Computed values

NbMo<sub>5</sub> in Cmmm; DFT-r2SCAN; cell volume per atom: 16.0 Å³/atom
CaAuH in P4/nmm; DFT-HSE06; formation energy from the elements: -0.59 eV/atom
LiBiCl<sub>4</sub> in I4<sub>1</sub>/a; r2SCAN+rVV10; ρ<sub>calc</sub>: 4.25 g/cm^3; ΔE vs. competing phases: 13 meV per atom; cohesive energy: 3.08 eV/atom
Ca2ZrTiO6 in R3; r2SCAN, static, by perturbation theory; powder-averaged static SHG coefficient: 5.43 pm/V; largest zero-frequency second-harmonic coefficient d for co-polarized fields: 10.83 pm/V
GdNi<sub>2</sub>B<sub>6</sub> in Immm; a learned potential, at 300 K with vibrations, on a structure that the potential relaxed and DFT didn't; volume at room temperature from a machine-learned potential including vibrational effects: 9.13 Å³/atom
NaCa<sub>2</sub>Sn<sub>2</sub>Bi in P4mm, non-spin-polarized; DFT-r2SCAN; computed energy band gap: 0.00 eV
Bi<sub>2</sub>NiTiO<sub>6</sub> in P2<sub>1</sub>/c; r2SCAN+U; largest local moment: 1.70 Bohr magnetons; saturation magnetization: 0.00 T; energy of the lowest non-ferromagnetic order relative to the ferromagnetic state: -3.8 meV per magnetic atom
scheelite LiYF<sub>4</sub>; r2SCAN+rVV10 (remark: without LO-TO splitting); highest-frequency Γ mode without LO–TO splitting: 490 cm-1 [experiment: highest zone-centre phonon = 447 cm⁻¹ (Raman)]
AgTaNbS<sub>4</sub> in P3m1; r2SCAN+rVV10; net magnetization: 0.00 μB per atom
RbZnSb<sub>3</sub>O<sub>6</sub> in P3; G₀W₀@r2SCAN; lowest direct QP gap from one-shot GW starting from r2SCAN: 3.69 eV; lowest direct bandgap relative to the fundamental bandgap (one-shot GW from r2SCAN): 0.06 eV
NaCaTaSe<sub>2</sub>S<sub>2</sub> in Pnma; r2SCAN+rVV10 with independent particles and HSE06's gap, at long wavelengths; Δn(ω→0) in the IPA: 0.027; static refractive index in the independent-particle approximation: 2.24
Li<sub>4</sub>Tl<sub>2</sub>BeCl<sub>12</sub> in P1; r2SCAN+rVV10; ρ<sub>calc</sub>: 3.51 g/cm^3; ΔE vs. competing phases: 37 meV per atom; cohesive energy: 3.15 eV/atom
Rb<sub>2</sub>UTiO<sub>6</sub> in Amm2; DFT-r2SCAN; formation energy from the elements: -2.91 eV/atom
Ga<sub>4</sub>Ge<sub>3</sub>O<sub>12</sub> in C2/m; DFT-r2SCAN; formation energy from the elements: -1.95 eV/atom
KPO<sub>3</sub> in Pnma; DFT-r2SCAN; formation energy from the elements: -2.44 eV/atom [experiment: KPO3 (monoclinic, P21/c): formation enthalpy = -1246 kJ/mol]
ThH2Br2 in P-4m2; optB86b-vdW; ρ<sub>calc</sub>: 5.62 g/cm^3; ΔE vs. competing phases: 185 meV per atom
NaCaAs in P-62m; DD-r2SCANH with spin-orbit coupling; energy by which the lowest direct gap exceeds the band gap with the DD-r2SCANH functional: 0.00 eV
Th<sub>3</sub>Cd<sub>2</sub>C in P4<sub>1</sub>32; DFT-PBEsol; ρ<sub>calc</sub>: 11.07 g/cm^3; Fermi-level density of states: 0.74 per eV per atom
CH<sub>2</sub>N<sub>2</sub> in P2<sub>1</sub>; DFT-HSE06; computed energy band gap: 3.46 eV
CsGeCl<sub>3</sub> in Cmc2<sub>1</sub>; r2SCAN+rVV10; formation energy from the elements: -1.60 eV/atom
Ba<sub>2</sub>NiO<sub>3</sub> in Immm, gap: HSE06, wavelength: 589, thickness: 500; r2SCAN with independent particles and HSE06's gap, at 589 nm; refractive index at 589 nm (for photon energies below the direct gap): 2.17; birefringence Δn at 589 nm for a photon energy below the direct gap: 0.111
Li2BeSe2 in P-4m2; r2SCAN+rVV10; ρ<sub>calc</sub>: 3.73 g/cm^3; ΔE vs. competing phases: 113 meV per atom; cohesive energy: 3.62 eV/atom
NaPbLaI<sub>3</sub>Br<sub>3</sub> in P3; DFT-PBE; formation energy from the elements: -1.35 eV/atom
ThTiO4 in I41/a; r2SCAN+rVV10; net magnetization: 0.00 μB per atom
NaNbS<sub>2</sub> in P6<sub>3</sub>/mmc; r2SCAN+rVV10; electron band mass: 0.62 m_e
Lu<sub>2</sub>Au<sub>3</sub> in I4/mmm; DFT-r2SCAN; ρ<sub>calc</sub>: 15.21 g/cm^3; ΔE vs. competing phases: 19 meV per atom; cohesive energy: 4.69 eV/atom; Fermi-level density of states: 0.44 per eV per atom
Li<sub>4</sub>Ti<sub>11</sub>B<sub>6</sub>O<sub>12</sub> in P321; DFT-r2SCAN (remark: the magnetic order is undecided); largest local moment: 0.27 Bohr magnetons; saturation magnetization: 0.01 T; magnitude of the spin polarisation P at the Fermi energy: 74 %
SrRh<sub>2</sub>P<sub>2</sub> in I4/mmm; DFT-r2SCAN; formation energy from the elements: -1.05 eV/atom
InSnP in P3m1; DFT-r2SCAN; cell volume per atom: 28.9 Å³/atom
CdSiP<sub>2</sub> in Pna2<sub>1</sub>; an optimally tuned hybrid (PBE-based, with a spin-orbit correction); min. direct gap minus E<sub>g</sub> (optimally tuned hybrid DFT): 0.11 eV
CaHg<sub>2</sub>Cl<sub>4</sub> in P2<sub>1</sub>/c; r2SCAN+rVV10; cell volume per atom: 28.4 Å³/atom
antiferroelectric NaCN; DFT-r2SCAN; ρ<sub>calc</sub>: 1.72 g/cm^3; ΔE vs. competing phases: 191 meV per atom; cohesive energy: 4.79 eV/atom [experiment: NaCN (cubic, Fm-3m): density = 1.596 g/cm³ (293 K)]